Simulation summary

PET-OMAD-S (machine-learned potential) gives ZnAl2SnN4 (space group I-4) (remark: without LO-TO splitting) a top optical phonon of 698 cm-1.
SevenNet-0 (machine-learned potential) predicts that orthorhombic InGa3P2Bi2 (space group Amm2, #38) (remark: doubtful: it relaxed to a cell whose proportions differ from the given one's by over 8%) has a lowest optical phonon at the zone centre (negative if imaginary) of 32.53 cm⁻¹.
PET-OMat-S (machine-learned potential) gives rhombohedral AgInSe2 (space group R3m, #160) a volume of 29.2 Å³/atom. In experiments on AgInSe2 (I-42d), the volume is 27.27 Å³/atom (diffraction).
HSE06 hybrid DFT predicts that NaLuS2 (space group R-3m) (+3% biaxial strain in the (0001) plane) has a calculated smallest direct gap of 4.315 eV.
r2SCAN+rVV10 gives monoclinic NbMnTe4 (space group P2/m, #10) (fixed IrMnTe4 cell) (remark: without LO-TO splitting) a top optical phonon of 231 cm-1.
HSE06 hybrid DFT predicts that trigonal AgAsSe (space group P-3m1, #164) has an energy of formation of 0.05 eV/atom.
PET-OMat-S (machine-learned potential) predicts that tetragonal LaAgSb2 (space group P4/nmm, #129) has a lowest optical phonon at the zone centre (negative if imaginary) of 43.55 cm⁻¹.
optPBE-vdW gives Ba4Tl3InP4 (space group Cm) an energy of formation of -0.73 eV/atom.